{"formula": "URhSi5", "sg": "P4/mmm", "xc": "r2SCAN", "remark": "without LO-TO splitting", "highest Γ-point phonon frequency [1/cm]": 338}
{"formula": "Mn3MoTe8", "sg": "#166", "xc": "r²SCAN+rVV10", "net spin moment [Bohr magnetons per atom]": 1.0}
{"formula": "VGaS4", "sg": "#30", "xc": "PET-OMAD-S (machine-learned potential)", "Hill shear modulus [GPa]": 36.82, "isotropic Young's modulus in the Voigt–Reuss–Hill (VRH) scheme [GPa]": 94.99, "ν_VRH": 0.290, "polycrystalline longitudinal elastic wave velocity v_l [km s⁻¹]": 5.560, "isotropic aggregate V_S [km s⁻¹]": 3.023, "θ_D from the mean sound velocity [K]": 389.7}
{"formula": "CaIrO3 (calcium iridate)", "sg": "#182", "case": "+1% biaxial strain in the (0001) plane", "xc": "r²SCAN+SOC", "theoretical band gap E_g [eV]": 0.0, "measured": "unstrained CaIrO3 (post-perovskite, Cmcm): band gap = 0.34 eV (resistivity)"}
{"formula": "Ge5Si10C", "sg": "#156", "xc": "r2SCAN", "density of states within about 0.4 eV of the Fermi energy [states/eV per atom]": 0.055}
{"formula": "Yb3InC", "sg": "Pm-3m", "case": "-1% uniaxial strain along [111]", "xc": "GAM", "volume per atom [Å³ per atom]": 26}
{"formula": "Co4CuV5", "sg": "#123", "xc": "PET-OMat-S (machine-learned potential)", "lowest optical-branch frequency at the BZ center (negative for an imaginary mode) [1/cm]": 65.94}
{"formula": "Ti3Au2In", "sg": "P4/mmm", "xc": "PBEsol", "remark": "doubtful", "net spin moment [Bohr magnetons per atom]": 0.1}